Computed values

compound	space group	system	theory	remark	IP [eV]	measured
Al2CTe	R3m	(11-20) surface, 11.0 Å film	r2SCAN+D3(BJ)	-	4.73	-
monoclinic dicopper tin trisulfide	Cc	(010) face, thickness t = 17.1 Å	DFT-PBEsol	-	4.95	Cu2SnS3 (Cc): ionisation energy 5.18 eV (powder, photoemission yield spectroscopy)
monoclinic ordered Hf$_{0.5}$Ti$_{0.5}$O$_2$	C2/m	(100) face, thickness t = 12.1 Å	DFT-r2SCAN	-	7.74	-
cubic strontium fluoride	-	(111) face, thickness t = 16.6 Å	DFT-r2SCAN	-	8.10	SrF2 (Fm-3m): ionisation energy 10.96 eV (printed as work function, counted from valence band top)
monoclinic TaNO	C2/m	(001) face, thickness t = 6.4 Å	DFT-PBEsol	-	6.06	-
alpha-sodium disulfide	-	(10-10) face, thickness t = 4.4 Å	DFT-PBE	-	3.51	-
tetragonal MgTe$_3$	P-42$_1$m	(100) face, thickness t = 3.9 Å	RPBE	-	4.69	-
rhombohedral GaAl$_4$P$_2$Sb$_3$	R3m	(11-20) face, thickness t = 4.2 Å	DFT-PBEsol	-	5.34	-
TiSSe	-	two-dimensional structure	DFT-PBE	-	6.26	-
tetragonal Mg$_3$SSe$_2$	I-4m2	(100) face, thickness t = 8.3 Å	PBE+D3(BJ)	-	6.33	-
rhombohedral ordered Cs$_{0.5}$Na$_{0.5}$F	R-3m	(11-20) face, thickness t = 3.8 Å	HSEsol	-	7.21	-
rhombohedral rubidium oxide	R-3m	(10-11) face, thickness t = 7.3 Å	DFT-PBEsol	-	1.81	-
trigonal lithium aluminum disulfide	P3m1	(11-20) face, thickness t = 9.4 Å	DFT-PBEsol	-	6.00	-
r-boron nitride	R3m	two-dimensional structure, 2 monolayers	HSE06@PBE	doubtful	6.55	-
wurtzite boron phosphide	-	(10-10) face, thickness t = 8.3 Å	HSEsol	-	5.64	-
Al5N2P2As	R3m	(11-20) surface, 7.1 Å film	RPBE	-	5.02	-
MgZn$_2$O$_3$	-	thin (010)-oriented layer, film thickness ~15 Å, {110}-oriented with respect to the parent cubic axes, Cd in place of the outermost Zn	DFT-HSE06	-	6.03	-
trigonal In$_3$NAs$_2$	P3m1	(11-20) face, thickness t = 4.0 Å	DFT-PBEsol	-	5.29	-
tetragonal ordered Ge$_{0.5}$Si$_{0.5}$O$_2$	I4$_1$md	(110) face, thickness t = 4.3 Å	DFT (LDA)	-	8.97	-
BaSeS	Cc	(010) surface, 4.9 Å film	PBE+D3	-	5.39	-
orthorhombic bismuth selenochloride	Pnma	(001) face, thickness t = 15.6 Å	DFT (LDA)	-	6.26	-
rhombohedral InGaNAs	R3m	(11-20) face, thickness t = 3.6 Å	DFT-r2SCAN	-	5.46	-
trigonal WSSe	P-3m1	two-dimensional structure, 3 monolayers	DFT-PBE	doubtful	5.20	-
rhombohedral BiSbSTe$_2$	R3m	two-dimensional structure, 3 monolayers	PBE+D3(BJ)	doubtful	4.71	-
WMoSe$_2$Te$_2$	-	two-dimensional structure	revPBE	doubtful	5.28	-
Bi3SbSeTe5	Cm	sheet, 1 layer	DFT (LDA)	doubtful	5.60	-
monoclinic AlB$_3$N$_2$P$_2$	Cm	two-dimensional structure, 1-layer-thick film	r2SCAN+D3(BJ)	-	5.47	-
rhombohedral BiSbSe$_3$	R3m	two-dimensional structure, 1-layer-thick film	DFT (LDA)	-	5.69	-
lead chloride iodide	-	two-dimensional structure	HSEsol	doubtful	7.25	-
monoclinic Ga$_3$NPAs	Cm	(010) face, thickness t = 3.7 Å	vdW-DF-cx	-	5.53	-
orthorhombic cesium tetrabromoaluminate	Pnma	(100) face, thickness t = 12.6 Å	DFT-PBEsol	-	6.59	-
H$_2$CdO$_2$	-	two-dimensional structure	DFT-PBEsol	-	4.31	-